Computed values

In the lab, unstrained CuCl (F-43m) shows a highest zone-centre phonon of 166 cm⁻¹ (4.2 K, inelastic neutron scattering). According to DFT (LDA), wurtzite CuCl [P6₃mc, #186] ((0001) in-plane biaxial strain of +3%) (remark: without LO-TO splitting) has an ω_max(Γ) of 275 1/cm. At the DFT (PBEsol) level, KAlTi₂O₆ [Pmm2, #25] (remark: doubtful) shows an electron effective mass of 2.85 mₑ. At the DFT (PBE) level, TiWO₄ [Cmmm, #65] shows a minimum optical phonon frequency ω_min at the Γ point (imaginary modes negative) of 148.7 1/cm. According to DFT (PBEsol), LiGeTaO5 [C2/c] (-1.2% uniaxial strain along [010]) (remark: doubtful) has a directionally averaged hole effective mass (harmonic mean) of 3.759 mₑ. According to SevenNet-l3i5 (machine-learned potential), NiCu₂Al₃ [Fmm2, #42] (remark: doubtful: it relaxed to a cell whose proportions differ from the given one's by over 8%) has a minimum optical phonon frequency ω_min at the Γ point (imaginary modes negative) of 34.02 1/cm. At the DFT (PBEsol) level, HfZrTi₂Si₄ [Pmmm, #47] (10 GPa) shows a mean density of states in a window of roughly ±0.2 eV centred on EF of 0.519 states/eV per atom. According to DFT (PBEsol), SiO₂ [Cmce, #64] (+0.5% [010] uniaxial strain) has a distance from O to its farthest first-shell neighbor of 1.620 Å and an average strain perpendicular to the loading direction of -0.054 %. At the DFT (PBEsol) level, Sn₂Si₇C [P1, #1] ((001) in-plane biaxial strain of +2.4%) (remark: doubtful: it relaxed to a cell whose proportions differ from the given one's by over 8%) shows a volume per atom of 20.6 Å3/atom. At the PBE+D3(BJ) level, VSnS₂Se₂ [P3m1, #156] ((0001) in-plane biaxial strain of +1.6%) shows a calculated band gap of 0.00 eV. At the SevenNet-0 (machine-learned potential) level, L10 CoNi [P4/mmm] (at 15 GPa) shows a volume per atom of 10.0 Å3/atom. At the HSE06@PBE level, K₂ClBr [R3̄m, #166] ((0001) in-plane biaxial strain of -0.5%) shows a calculated smallest direct gap of 5.707 eV. At the PBE+U level, GdRhAg₁₂ [Fm3̄c, #226] shows a net spin moment of 0.53 μB/atom.